| formula | space group | case | functional | remark | result | experiment |
|---|---|---|---|---|---|---|
| platinum silicide | P63/mmc | using the PtGe cell parameters | DFT-PBEsol | - | average DOS within approximately ±0.2 eV of the Fermi level 0.384 states/eV per atom; average Fermi velocity 8.396 10⁵ m/s; shear modulus (VRH average) 51.71 GPa; VRH Young's modulus 137.4 GPa; c11 184.6 GPa; c12 113.2 GPa | - |
| PtLa4Se3 | Cmmm | +0.5% [010] uniaxial strain | v2-sregTM | - | average DOS within approximately ±0.2 eV of the Fermi level 0.674 states/eV per atom | - |
| arsenic monosulfide | Fm-3m | - | SCAN+rVV10 | - | average DOS within approximately ±0.2 eV of the Fermi level 0.627 states/eV per atom; average Fermi velocity 11.66 10⁵ m/s; energy relative to the C2/c phase 362.8 meV per atom | - |
| Au4LaGe3 | P4/mmm | - | DFT-HSE06 | - | average DOS within approximately ±0.2 eV of the Fermi level 0.281 states/eV per atom | - |
| SnHg4S4Te | R3m | - | r2SCAN+rVV10 | doubtful | average DOS within approximately ±0.2 eV of the Fermi level 0.223 states/eV per atom | - |
| Ga3P2As | Immm | using the In3P2As cell parameters | DFT (LDA) | - | average DOS within approximately ±0.2 eV of the Fermi level 0.652 states/eV per atom | - |
| Zr2WTe6 | C2/m | - | rev-vdW-DF2 | - | average DOS within approximately ±0.2 eV of the Fermi level 0.718 states/eV per atom | - |
| GaB3N3P | Amm2 | - | GFN1-xTB (tight binding) | doubtful: it relaxed to a cell whose proportions differ from the given one's by over 8% | average DOS within approximately ±0.2 eV of the Fermi level 0.282 states/eV per atom | - |
| Au3Lu2Y | P4/mmm | - | rev-vdW-DF2 | - | average DOS within approximately ±0.2 eV of the Fermi level 0.511 states/eV per atom | - |
| CdPtIr5La2 | Cm | - | DFT-PBEsol | - | average DOS within approximately ±0.2 eV of the Fermi level 0.899 states/eV per atom | - |
| Ti4PbZnN2 | P-6m2 | biaxial ε∥ = +1.6%, (0001) plane | DFT-r2SCAN | - | average DOS within approximately ±0.2 eV of the Fermi level 0.576 states/eV per atom; total energy per atom referenced to zero strain 5.277 meV per atom; average in-plane stress (σxx + σyy)/2 (tensile > 0) 3.965 GPa | - |
| NbWSi3C5 | P3m1 | - | DFT-r2SCAN | - | average DOS within approximately ±0.2 eV of the Fermi level 0.298 states/eV per atom | - |
| Mo8V | I4/mmm | +2.4% (001) biaxial strain, out-of-plane dimension fixed | DFT-HSE06 | - | average DOS within approximately ±0.2 eV of the Fermi level 0.432 states/eV per atom | - |
| Au2Mo | Immm | - | DFT (LDA) | - | average DOS within approximately ±0.2 eV of the Fermi level 1.261 states/eV per atom; average Fermi velocity 2.687 10⁵ m/s | - |
| Heusler AlCo2Nb | Fm-3m | P = 8 GPa | DFT-HSE06 | - | average DOS within approximately ±0.2 eV of the Fermi level 0.135 states/eV per atom; spin polarization around the Fermi energy 96.57 %; largest local spin magnetic moment μ_spin 1.310 Bohr magnetons | AlCo2Nb (Fm-3m) at ambient pressure: ordered moment 0.67 μB (for Co) |
| CoFe4 | C2/m | - | mBEEF | - | average DOS within approximately ±0.2 eV of the Fermi level 0.435 states/eV per atom; spin polarization around the Fermi energy -35.22 %; largest local spin magnetic moment μ_spin 2.607 Bohr magnetons | - |